Calculated properties

crystal & symmetry & system & functional & remark & result & experimental value \\
\hline
KSb$_{2}$ & Fd$\bar{3}$m, #227 & on the lattice of KBi2 & WC & doubtful & near-Fermi-level density of states (DOS, window half-width ≈ 0.2 eV) 0.825 states/eV per atom & - \\
WC & P6$_{3}$mc, #186 & - & PET-MAD-S 1.6 (machine-learned potential) & - & C$_{44}$ 17.51 GPa & - \\
orthorhombic FeTe$_{2}$ & - & +2% uniaxial strain along [010] & PBE & - & total energy per atom referenced to zero strain 5.349 meV atom⁻¹; tension-positive uniaxial stress 3.941 GPa & - \\
Ni$_{3}$Ag$_{4}$ & I4/mmm, #139 & - & LDA & - & near-Fermi-level density of states (DOS, window half-width ≈ 0.2 eV) 0.909 states/eV per atom; spin polarisation of the electronic states near the Fermi level -40.19 %; maximum site-projected spin moment 0.514 μB & - \\
MgBi$_{2}$Se$_{4}$ & - & two-dimensional crystal & PBEsol & - & computed VBM–CBM gap 0.94 eV & - \\
LaYNi$_{2}$O$_{6}$ & Pmc2$_{1}$, #26 & - & PBE+U & - & net magnetization 0.20 Bohr magnetons per atom & - \\
SrSc$_{2}$PbO$_{6}$ & P4/mmm, #123 & at 9 GPa & PW91 & - & near-Fermi-level density of states (DOS, window half-width ≈ 0.2 eV) 0.979 states/eV per atom & - \\
B2 ScAl & Pm-3m & -2.4% biaxial strain in the (001) plane & PBEsol & doubtful: differences from other cells or methods may come from unequal k-meshes, smearings or other settings & lowest optical phonon frequency at Γ (imaginary shown as negative) 291.5 cm⁻¹ & - \\
ordered Zr$_{0.5}$Ti$_{0.5}$O$_{2}$ & P2$_{1}$, #4 & - & LDA & - & average volume per atom 10.3 Å³ per atom & - \\
ZnSnSSe & Amm2, #38 & at 6 GPa & r²SCAN & - & near-Fermi-level density of states (DOS, window half-width ≈ 0.2 eV) 0.229 states/eV per atom; average band velocity magnitude at E$_{F}$ 5.303 10⁵ m/s & - \\
ScInAlN3 & I4mm & +2% uniaxial strain along [110] & PBEsol & - & total energy per atom referenced to zero strain 3.192 meV atom⁻¹; tension-positive uniaxial stress 4.711 GPa & - \\
rock-salt HfN & - & - & PBE & - & average volume per atom 11.5 Å³ per atom & volume 11.53 Å³/atom (diffraction) \\
Au3Cd & Pm-3m & - & AM05 & - & average volume per atom 17.5 Å³ per atom & Au3Cd (P4/mmm): volume 17.46 Å³/atom (diffraction) \\
Ga$_{8}$P$_{3}$As$_{3}$Sb$_{2}$ & Pm, #6 & - & PET-MAD-S 1.6 (machine-learned potential) & - & compression modulus 64 GPa & - \\
H$_{4}$MnO$_{2}$BrCl & Cm, #8 & +1% uniaxial strain along [010] & r²SCAN & doubtful & directionally averaged hole effective mass (harmonic mean) 1.859 m₀ & - \\
theta-TaN & P$\bar{6}$m2, #187 & - & PBE & - & near-Fermi-level density of states (DOS, window half-width ≈ 0.2 eV) 0.034 states/eV per atom; G$_{H}$ 242.6 GPa; Young's modulus (Voigt–Reuss–Hill average) 586.5 GPa; C$_{11}$ 639.4 GPa; C$_{12}$ 199.6 GPa; C$_{13}$ 133.6 GPa & TaN (hexagonal): Young's modulus 590 GPa \\
In3AlP4 & I-42m & - & HSE03 & doubtful: it includes the strain energy of another functional's geometry & ΔE relative to the P$\bar{4}$m2 configuration -6.956 meV atom⁻¹ & - \\
CdMn$_{2}$ZnTe$_{4}$ & R3m, #160 & +1.6% uniaxial strain along [11-20] & PW91 & doubtful & effective mass of electrons 0.79 m₀ & - \\
CdHgSSe & R3m, #160 & -4.5% biaxial strain in the (0001) plane & vdW-DF-cx & - & total energy per atom referenced to zero strain 27.16 meV atom⁻¹; ⟨σ$_{∥}$⟩ (tension positive) -3.518 GPa & - \\
Pb$_{2}$Hg$_{2}$S$_{3}$Se & P3m1, #156 & - & PBEsol & - & average volume per atom 30.5 Å³ per atom & - \\
La$_{2}$Hg & P6$_{3}$/mmc, #194 & - & PET-OMAD-S (machine-learned potential) & doubtful: it relaxed to a cell whose proportions differ from the given one's by over 8% & lowest optical phonon frequency at Γ (imaginary shown as negative) -33.00 cm⁻¹ & - \\
Ti$_{4}$NbN$_{5}$ & R$\bar{3}$m, #166 & -0.8% uniaxial strain along [0001] & PBEsol & - & average volume per atom 9.5 Å³ per atom & - \\
Ni$_{3}$Cu$_{3}$Sn$_{2}$ & R$\bar{3}$m, #166 & at 5 GPa & r²SCAN & - & near-Fermi-level density of states (DOS, window half-width ≈ 0.2 eV) 0.400 states/eV per atom & - \\
Hf$_{2}$NbTiO$_{8}$ & P$\bar{4}$2m, #111 & - & r²SCAN & - & maximum site-projected spin moment 0.846 μB & - \\
TlP & Pm$\bar{3}$m, #221 & - & r²SCAN & doubtful & average band velocity magnitude at E$_{F}$ 9.093 10⁵ m/s & - \\
TiTa$_{5}$C$_{6}$ & P$\bar{3}$m1, #164 & - & PET-OMAD-S (machine-learned potential) & - & G$_{H}$ 159.7 GPa; Young's modulus (Voigt–Reuss–Hill average) 405.3 GPa; C$_{11}$ 494.3 GPa; C$_{12}$ 168.2 GPa; C$_{13}$ 216.1 GPa; C$_{33}$ 446.0 GPa & TiTa5C6 (alloy, Fm-3m): Young's modulus 544 GPa \\
Ag$_{2}$H$_{2}$OSe & Pm, #6 & - & PBEsol & - & enthalpy of formation -0.23 eV/atom & - \\
BaAl$_{2}$HfO$_{6}$ & P4/mmm, #123 & - & r²SCAN & - & effective mass of electrons 0.60 m₀ & - \\
Cs$_{2}$RbCrF$_{7}$ & Cmmm, #65 & - & r²SCAN & - & net magnetization 0.18 Bohr magnetons per atom & - \\
Gd$_{5}$B$_{8}$Si$_{2}$ & P4/mbm, #127 & - & PBE+U & - & cell length a 7.293 Å; c 8.253 Å & - \\
CdMnTi2O6 & R3 & +1.5% biaxial strain in the (0001) plane & LDA+U & - & net magnetization 0.50 Bohr magnetons per atom & - \\
BaSb$_{2}$ & P2$_{1}$/m, #11 & +1.5% uniaxial strain along [010] & PBE & - & average volume per atom 36.6 Å³ per atom & - \\